Computed values

[HSE06@PBE] C2CsKPt (space group P2/c, monoclinic), SL with (m, n) = (2, 2): calculated band gap = 1.93 eV
[PBEsol+D3(BJ)] CuHgLi2Sb2 (space group P3m1, trigonal), SL with (m, n) = (1, 1): calculated band gap = 0.00 eV
[PBEsol] CHfMo2N3Ti (space group P3m1, trigonal), SL with (m, n) = (1, 1): calculated band gap = 0.00 eV
[revPBE] Ni2MnIn (space group Fm-3m): calculated band gap = 0.00 eV
[LDA] eta-AuSn4 (space group Ccce): calculated band gap = 0.00 eV
[optB88-vdW] HfN4Pb2Ti (space group Cm, monoclinic), SL with (m, n) = (1, 1): calculated band gap = 2.06 eV
[PBE] Al4NbRu2Ti (space group P-4m2, tetragonal): calculated band gap = 0.00 eV
[LDA (VWN)] Al2GeI2, 2D form, bilayer, parallel stacking, I over I: calculated band gap = 0.00 eV
[GW (G₀W₀@PBE)] GeO8SiSn2 (space group I-4, tetragonal): calculated band gap = 3.04 eV
[SCAN] V (vanadium metal) (space group Im-3m, cubic): calculated band gap = 0.00 eV; vs measured: band gap = 0 eV (a metal, no gap)
[HSE06@PBE] hexagonal InGaO3 (space group P63/mmc): calculated band gap = 3.13 eV; vs measured: InGaO3 (β-Ga2O3 type, C2/m): band gap = 3.3 eV (approximate)
[r2SCAN] Co4FeMnNi2 (space group P3m1, trigonal), SL with (m, n) = (2, 2): calculated band gap = 0.00 eV
[PBEsol] CuPt-ordered AsIn2Sb: calculated band gap = 0.00 eV; vs measured: InAs0.50Sb0.50 (alloy, zinc blende, F-43m): band gap = 0.11 eV (film, 5 K, magneto-infrared transmission)
[PBE0@PBE] MoS3SeW (space group P3m1, trigonal), SL with (m, n) = (2, 2): calculated band gap = 1.86 eV
[r2SCAN] CoNiPtCu3 (space group P3m1), 1 + 1 superlattice: calculated band gap = 0.00 eV
[PBEsol] CdSiSeTe2, sheet, two layers, turned 180°, Te over Se: calculated band gap = 0.00 eV
[r2SCAN+rVV10] InGaSe2, sheet, two layers, parallel, Se over In: calculated band gap = 1.39 eV
[PBE] CoCu (space group P4/nmm), 2 + 2 superlattice: calculated band gap = 0.00 eV
[r2SCANh] GaInN4ScY (space group R3m, rhombohedral), SL with (m, n) = (1, 1): calculated band gap = 2.05 eV
[PBE+D3(BJ)] SSeZr, 2D form, 2L, θ = 180°, S atop Se: calculated band gap = 0.43 eV
[HSEsol] SSeSn, 2D form, bilayer, parallel stacking, Se over Se: calculated band gap = 1.46 eV
[HSEsol] SnBiSbTe4, sheet, two layers, turned 180°, Te over Te: calculated band gap = 0.86 eV
[PBEsol] GeO4Sn (space group P-42_1m, tetragonal): calculated band gap = 0.95 eV
[HSE06@PBE] BiGaSb2Se6 (space group P1, triclinic), SL with (m, n) = (2, 2): calculated band gap = 1.30 eV